Computed values

anti-Ruddlesden–Popper Ca4As2O (I4/mmm, no. 139) by MACE-MPA-0 (machine-learned potential) => volume 23 Å³/atom
Ge5SiN8 (F-43m, no. 216), uniaxially strained by +1.5% along [111] by PBEsol => volume 10 Å³/atom
face-centered cubic ruthenium by PBE => volume 14 Å³/atom; vs observed: Ru (P63/mmc): volume = 13.57 Å³/atom (diffraction)
InBiS2 (P-6m2, no. 187) by PBE => volume 30 Å³/atom
cubic gallium phosphide by PBE => volume 21 Å³/atom; vs observed: volume = 20.24 Å³/atom (diffraction)
cubic double perovskite Ba2NaOsO6 by PBEsol (remark: doubtful) => volume 14 Å³/atom; vs observed: volume = 14.23 Å³/atom (diffraction)
Ta3Sb (Pm-3n) by PBE => volume 19 Å³/atom; vs observed: volume = 18.24 Å³/atom (diffraction)
NiCoB2 (Pmn21) by PET-OMat-S (machine-learned potential) => volume 8 Å³/atom
SnTi4C3Ge2 (P3m1) by PBE => volume 17 Å³/atom
BiYO2Te (I4mm, no. 107), uniaxially strained by +1.6% along [100] by PBE+D3(BJ) => volume 19 Å³/atom
SnPbSi6 (R3m, no. 160) by PW91 => volume 24 Å³/atom
CdMnO2 (R-3m, no. 166), ε_biax = +2.4% in the (0001) plane by PBE => volume 13 Å³/atom
14H-silicon carbide, uniaxially strained by +1.6% along [1-100] by PET-OMat-S (machine-learned potential) => volume 11 Å³/atom; vs observed: unstrained SiC (P3m1): volume = 10.35 Å³/atom (diffraction)
TaHf5CN5 (P3m1) by PBEsol => volume 11 Å³/atom
SrSn2 (P6/mmm, no. 191) by LDA => volume 31 Å³/atom
CrFe3O6 (R3, no. 146), ε_biax = +1% in the (0001) plane by PBE => volume 10 Å³/atom
GeSi3 (Pmc2_1, no. 26) by r2SCAN => volume 21 Å³/atom
scandium aluminate (Cm, no. 8), uniaxially strained by -1.6% along [100] by PBEsol => volume 11 Å³/atom; vs observed: unstrained ScAlO3 (Pnma): volume = 9.30 Å³/atom (diffraction)
AgCu2Au (P3m1), -1.2% biaxial strain in the (10-10) plane by EAM (force field) => volume 15 Å³/atom
YAl3N4 (P3m1, no. 156) by PBE => volume 12 Å³/atom
WPdGe2 (P2_1, no. 4) by PET-OMat-S (machine-learned potential) => volume 16 Å³/atom
Fe3PtNi (P4mm) by PBEsol => volume 12 Å³/atom
orthorhombic strontium stannate (Pnma, no. 62) by PBE+D3 => volume 14 Å³/atom; vs observed: volume = 13.07 Å³/atom (diffraction)
CaZrO2I2 (P4mm, no. 99), at p = 1 GPa by PBE+D3(BJ) => volume 21 Å³/atom